DFT results

At the r2SCAN meta-GGA level, RbCrO3F (space group Cc) shows a total magnetic moment per atom of 0.00 μ_B/atom.

According to r2SCAN+D4, lithium bromide (space group P63/mmc, No. 194) has a total magnetic moment per atom of 0.00 μ_B/atom.

According to r2SCAN+rVV10, Y2Ca2S5 (space group Cmcm, No. 63) (remark: the crystal is unstable) has a S release energy relative to solid S of 2.27 eV per S atom.

According to r2SCAN meta-GGA, NiHf6Ge2 (space group I4/m, No. 87) has a heat of formation of -0.56 eV per atom.

According to r2SCANh, Al2Bi2SrO7 (space group I4/mmm, No. 139) has a calculated energy gap of 3.65 eV.

At the r2SCAN+rVV10 level, Rb2UHfSe6 (space group Fm-3m) (no spin) shows an average volume per atom of 29.6 A^3/atom.

According to the Bethe-Salpeter equation (on r2SCAN's bands), Na2H2S3O10F2 (space group P21212, No. 18) has a Bethe-Salpeter binding energy Eb of the first singlet exciton of 2.253 eV, an energy difference ΔE between the first non-dark singlet state and the lowest singlet state of 1190 meV and a singlet–triplet energy gap ΔEST of 247.4 meV.

According to r2SCAN meta-GGA, Cu4Au2O7 (space group C2) has a largest site-resolved magnetic moment of 0.58 Bohr magnetons.

At the r2SCAN meta-GGA level, defect chalcopyrite CdGa2Te4 (space group I-4) shows a crystal density of 5.50 g/cm³ and an E_hull (compound itself excluded from the hull) of -19 meV per atom. Experimentally, it has a density of 5.63 g/cm³ (thiogallate type, directly measured density).

At the r2SCAN+D4 level, S2OCl6 (space group P1, No. 1) shows a total magnetic moment per atom of 0.00 μ_B/atom.

According to r2SCAN+rVV10, NiK2C2 (space group P-3m1, No. 164) has a calculated Eg^dir of 0.38 eV.

According to r2SCAN meta-GGA, RbSc2Cl6 (space group Fd-3m) (no spin) has a calculated energy gap of 0.00 eV.

At the r2SCAN+D4 level, C2H4N3S2Br (space group P-1, No. 2) shows a total magnetic moment per atom of 0.00 μ_B/atom.

According to r2SCAN meta-GGA, NaRh2H6 (space group Fm-3m) has a crystal density of 4.92 g/cm³, an E_coh of 2.99 eV per atom and a density of states at the Fermi energy of 0.259 per eV per atom.

At the r2SCAN+U level, iron(II) oxide (space group Pm-3n, No. 223) shows a largest site-resolved magnetic moment of 3.31 Bohr magnetons and a volume magnetization μ0M of 0.00 T. As measured, FeO (Fm-3m) has an ordered moment of 4.03 μB (for Fe, for the composition Fe₀.₉₉O, at 8 K, by neutron diffraction, on a powder).

At the HSE06+D3 level, Pd3Cu3Tl2O8 (space group C2/c, No. 15) shows a calculated Eg^dir of 1.84 eV and a crystal density of 8.44 g/cm³.

At the r2SCAN meta-GGA level, Ti2Th2Ca3N6 (space group I4/mmm, No. 139) shows an average volume per atom of 18.3 A^3/atom.

According to B3LYP, PtCs2As2 (space group Cmcm, No. 63) has a heat of formation of -0.66 eV per atom.

According to r2SCAN meta-GGA, Nb4BC4 (space group P3m1) has an average volume per atom of 10.5 A^3/atom.

At the r2SCAN meta-GGA level, parkerite-type Bi2Ni3S2 shows an average volume per atom of 18.4 A^3/atom. When it is measured, the volume is 18.28 Å³/atom (diffraction).

At the HSEsol level, HgCsSe (space group Cm, No. 8) shows a calculated energy gap of 2.80 eV.

At the HSEsol level, CuHS (space group P213, No. 198) shows a calculated energy gap of 3.12 eV.

At the mBJ level, KRbP2O6 (space group C2, No. 5) shows a calculated Eg^dir − Eg (mBJ) of 0.08 eV.

According to DFT (PBE), TbMgAg (space group P-62m) has an average volume per atom of 23.9 A^3/atom.